At the PBEsol level, KLaIn2Cl6 (#146) shows a hole mass (harmonic mean over directions) of 2.334 m_e, a shear modulus (Hill average) of 3.37 GPa, a Young's modulus (Hill average) of 9.33 GPa, an elastic constant C11 of 24.61 GPa and an elastic constant C12 of 19.26 GPa.

At the LDA level, CaFe3O4 (#221) (parallel (FM) spin order) shows a magnetic moment of 1.50 μB per atom.

At the PBEsol level, Ti6Fe5Al (Immm) shows a density of states within about 0.4 eV of the Fermi level of 0.846 states/eV per atom.

According to MACE-MPA-0 (machine-learned potential), AuAs3O8 (C2/m) has a formation energy of -1.04 eV per atom.

At the r2SCAN+D3(BJ) level, rhombohedral S (#148) (under biaxial strain of +2.25% in the (0001) plane) shows a hole mass (harmonic mean over directions) of 2.409 m_e, an energy relative to the unstrained cell of 2.149 meV/atom and a mean in-plane stress, positive in tension of 0.721 GPa.

According to optB88-vdW, ordered K0.5Li0.5Sn2Br5 (#97) (remark: doubtful) has an electron effective mass of 0.45 electron masses.

At the r2SCAN level, Co2AgAl4 (#166) (without spin polarization) shows a density of states within about 0.4 eV of the Fermi level of 0.645 states/eV per atom.

According to HSE06, Lu2SSe2 (#71) has a calculated smallest direct gap of 2.304 eV.

According to mBEEF, ordered Mg0.4Cd0.6Te (#119) has a volume of 34.7 Å³ per atom.

According to optB86b-vdW, Ni5S (P-1) (on the lattice of Pd5S) (remark: doubtful: the cells may differ in a second way, such as a distortion that only some of them made, so their differences needn't come from the stated change) has a density of states within about 0.2 eV of the Fermi level of 1.709 states/eV per atom, a spin polarisation near the Fermi level of -37.13 % and a largest spin moment on one atom of 0.389 μB.

According to PBEsol, cubic BaZrO3 (Pm-3m) (-2% biaxial strain in the (110) plane) (remark: without LO-TO splitting) has a highest zone-center phonon of 568 cm⁻¹. Measurements on unstrained BaZrO3 (cubic perovskite, Pm-3m) find a highest zone-centre phonon of 520 cm⁻¹ (ceramic, IR spectroscopy).

At the PBEsol0 level, MnSTe (#216) (remark: doubtful) shows a calculated smallest direct gap of 1.123 eV.